Calculated properties

| Crystal | Symmetry | Theory | Result | experimental value |
|---|---|---|---|---|
| ZrNiBN | P4/nmm | r²SCAN | zirconium 4d occupation number per atom 2.6; band center ε_4d − E_F of occupied Zr states -4.01 eV; nickel 3d occupation number per atom 8.7; band center ε_3d − E_F of occupied Ni states -2.87 eV; boron 2p occupation number per atom 2.4; band center ε_2p − E_F of occupied B states -5.05 eV | - |
| Co | P6/mmm | r²SCAN | average QTAIM atomic volume of Co 10.8 Å3 | - |
| FeTi3V2(PO4)6 | R3 | r²SCAN+U shifted to the HSE06 gap | n_⊥c (λ = 589 nm) 1.84; refractive index for 589 nm light polarised parallel to the c-axis 1.48 | - |
| C4N5S3 | P-1 | r²SCAN+rVV10 shifted to the HSE06 gap | n(589 nm) at 35° from the a axis 1.55; index of refraction at 589 nm along a principal axis tilted 52° from b 2.28; index of refraction at 589 nm along a principal axis tilted 43° from b 5.07 | - |
| La4Pd12P | I4mm | r²SCAN | density of states at the Fermi energy 0.22 per eV per atom | - |
| Y2TiTe4 | C2/m | r²SCAN | ⟨μ_spin(Ti)⟩ including induced moments 1.79 Bohr magnetons | - |
| cryolite-type Na3YCl6 | - | r²SCAN+rVV10 | volume 24.3 A^3/atom | volume = 25.23 Å³/atom (293 K, diffraction) |
| CsCo2S2 | I4/mmm | r²SCAN | elastic constant C11 104 GPa; elastic constant C12 17.4 GPa; elastic constant C13 31.9 GPa; elastic constant C33 75.5 GPa; elastic constant C44 29.2 GPa; elastic constant C66 28.5 GPa | - |